Calculated properties

## trigonal Al3PAsSb (No. 156), (11-20)-oriented surface, 8.2 Å slab
DFT (LDA) results
ionization potential (IP): 5.27 eV

## orthorhombic Pb3Se2Te (No. 71), (1 0 0)-oriented surface, 4.5 Å slab
DFT-PBE results
ionization potential (IP): 4.61 eV

## cubic GaP, (1 1 0)-oriented surface, 9.6 Å slab
rSCAN results
ionization potential (IP): 5.66 eV
lab value: ionisation energy = 6.01 eV ((110) face)

## orthorhombic SrBr2 (No. 62), (1 0 0)-oriented surface, 11.5 Å slab
DFT-PBE results
ionization potential (IP): 6.79 eV

## monoclinic KO3Cl (No. 11), (0 1 0)-oriented surface, 5.6 Å slab
DFT-r2SCAN results
ionization potential (IP): 7.19 eV

## hexagonal CdS (No. 186), (10-10)-oriented surface, 3.6 Å slab
DFT-HSE06 results
ionization potential (IP): 6.37 eV
lab value: CdS (phase not stated): ionisation energy = 7.26 eV (photothreshold)

## InAlO3 (P63/mmc), (10-10) surface, 5.6 Å film
PBE0@PBE results
ionization potential (IP): 7.65 eV

## β-PbO, two-dimensional (2D) nanosheet, 1-layer
r2SCAN+rVV10 results
ionization potential (IP): 5.08 eV

## monoclinic ordered Ge0.5Si0.5O2 (No. 7), (0 1 0)-oriented surface, 7.1 Å slab
DFT-PBE results
ionization potential (IP): 7.98 eV

## anatase TiO2 (I41/amd), (110) surface, 4.0 Å film
DFT-PBE results
ionization potential (IP): 5.99 eV
lab value: TiO2 (anatase, I41/amd): ionisation energy = 7.3 eV (valence band maximum relative to vacuum)

## orthorhombic MgZn2Se3 (No. 44), (0 1 0)-oriented surface, 18.3 Å slab
HSE06@PBE results
ionization potential (IP): 6.68 eV

## orthorhombic Ga3PAsSb (No. 44), (1 0 0)-oriented surface, 8.1 Å slab
DFT-PBE results
ionization potential (IP): 4.70 eV

## rhombohedral ordered Ga0.5Al0.5As0.5Sb0.5 (No. 160), (11-20)-oriented surface, 10.5 Å slab
PBEsol+D3(BJ) results
ionization potential (IP): 4.86 eV

## trigonal SnGe2SeTe2 (No. 156), (11-20)-oriented surface, 6.3 Å slab
HSE06@PBE results
ionization potential (IP): 5.09 eV

## β-GaSe, two-dimensional (2D) nanosheet, 3 monolayers
SCAN results
ionization potential (IP): 5.55 eV
lab value: GaSe (phase not stated): ionisation energy = 5.4 eV

## CdSe, (110) surface slab, film thickness ~9 Å
DFT-PBE results
ionization potential (IP): 5.72 eV

## monoclinic ordered Ge0.25Si0.75 (No. 12), (0 0 1)-oriented surface, hydrogen-terminated film, 6.7 Å thick
vdW-DF-cx results
ionization potential (IP): 5.22 eV

## tetragonal InGa2As3 (No. 119), (1 0 0)-oriented surface, 6.2 Å slab
DFT-PBE results
ionization potential (IP): 4.90 eV

## orthorhombic HInO2 (No. 31), (1 0 0)-oriented surface, 9.9 Å slab
DFT-PBEsol results
ionization potential (IP): 6.54 eV

## wurtzite InSb (No. 186), (10-10)-oriented surface, 16.2 Å slab
DFT-PBE results
ionization potential (IP): 4.51 eV
lab value: InSb (F-43m): ionisation energy = 4.77 eV

## tetragonal Bi2O2Se (No. 139), (1 0 1)-oriented surface, 11.1 Å slab
DFT-PBEsol results
ionization potential (IP): 4.63 eV
lab value: Bi2O2Se (I4/mmm): ionisation energy = 5.1 eV (n-type, valence band level)

## WSe2, two-dimensional (2D) nanosheet
DFT-PBEsol results
ionization potential (IP): 5.14 eV

## ZnS, (110) film, about 10 Å thick, with O for the outermost S
DFT-PBEsol results
ionization potential (IP): 5.51 eV

## ordered In0.5Al0.25Ga0.25Se, two-dimensional (2D) nanosheet
HSE06@PBE results
remark: doubtful
ionization potential (IP): 6.32 eV

## diamond cubic Si (No. 227), (1 1 1)-oriented surface, hydrogen-terminated film, 12.6 Å thick
DFT-r2SCAN results
ionization potential (IP): 4.93 eV

## ordered WSe0.25S1.75, neutral vacant sulfur site (VS) (site 3 of 3) in a sheet, supercell of 36 atoms
DFT-PBEsol results
remark: doubtful
ionization potential (IP): 5.79 eV

## 2H-WSSe, two-dimensional (2D) nanosheet, 1-layer
PBE0@PBE results
remark: doubtful
ionization potential (IP): 5.61 eV

## rhombohedral BiSb (No. 160), (11-20)-oriented surface, 6.7 Å slab
rSCAN results
ionization potential (IP): 4.64 eV

## tetragonal YSc2InN4 (No. 119), (1 0 0)-oriented surface, 11.6 Å slab
DFT-r2SCAN results
ionization potential (IP): 3.81 eV

## Cd3F2Br4 (I4/mmm), (100) surface, 15.8 Å film
DFT (LDA) results
ionization potential (IP): 7.06 eV

## monoclinic Ag3In2BiO6 (No. 12), (0 1 0)-oriented surface, 15.3 Å slab
HSEsol results
ionization potential (IP): 5.61 eV

## monoclinic YAl2N3 (No. 11), (1 0 0)-oriented surface, 11.1 Å slab
DFT-PBEsol results
ionization potential (IP): 2.90 eV